DFT results

Compound & Space group & Case & Functional & Remark & Volume [Å³ per atom] & measured \\
\hline
AuCu5In2 & No. 139 & - & optPBE-vdW & - & 15.5 & - \\
La2Ge2Se & R-3m & - & HSE06 & - & 25.8 & - \\
K2GaBiO4 & P2/m & - & r2SCAN+rVV10 & - & 14.6 & - \\
Cu4SnSiS6 & No. 8 & - & HSE06 & - & 19.1 & - \\
Ba3SrSi2S8 & No. 5 & - & PBEsol & - & 26.7 & - \\
ordered MgSe0.5S0.5 & No. 26 & - & LDA & - & 24.0 & - \\
HfAgGa2 & P4/mmm & - & HSE06 & - & 17.4 & - \\
SrAg5 & No. 191 & - & r2SCAN+SOC & - & 21.6 & volume 21.29 Å³/atom (diffraction) \\
Ta3Ni & No. 223 & - & BEEF-vdW & - & 16.6 & - \\
In3P2N & No. 44 & - & PET-MAD-S 1.6 (machine-learned potential) & - & 21.8 & - \\
B4PAsSb2 & No. 25 & pressurized to 12 GPa & PBEsol & - & 14.0 & - \\
CuBS2 & I-42d & +3% uniaxial strain along [001] & PBEsol & - & 13.9 & - \\
LaLuO3 & No. 62 & - & HSE06 & - & 14.7 & - \\
YScAl2N4 & No. 160 & biaxially strained by -1.6% in the (10-10) plane & PBEsol & - & 10.3 & - \\
In2Ga2As3Sb & No. 156 & - & LDA & - & 26.3 & - \\
CdAlInS4 & No. 82 & - & HSE06 & - & 25.0 & - \\
TaP & No. 109 & - & SG4 & - & 15.4 & - \\
CoPt3O6 & No. 65 & pressurized to 2 GPa & r2SCAN & not the ground state & 11.0 & - \\
Cs2ZrF6 & No. 164 & - & PET-OMat-S (machine-learned potential) & - & 21.0 & volume 19.81 Å³/atom (diffraction) \\
CsAgZnTe2 & No. 119 & - & PBEsol & - & 30.5 & - \\
YCu2Si & No. 194 & - & OFR2 & - & 16.2 & - \\
ZnGe2O5 & No. 15 & - & r2SCAN & - & 11.3 & - \\
Si2CSn & No. 42 & biaxially strained by +2.4% in the (001) plane & PET-MAD-S 1.6 (machine-learned potential) & - & 19.1 & - \\
ordered Cd0.4Hg0.6Te & No. 160 & biaxially strained by -2% in the (0001) plane & HISS & - & 33.8 & - \\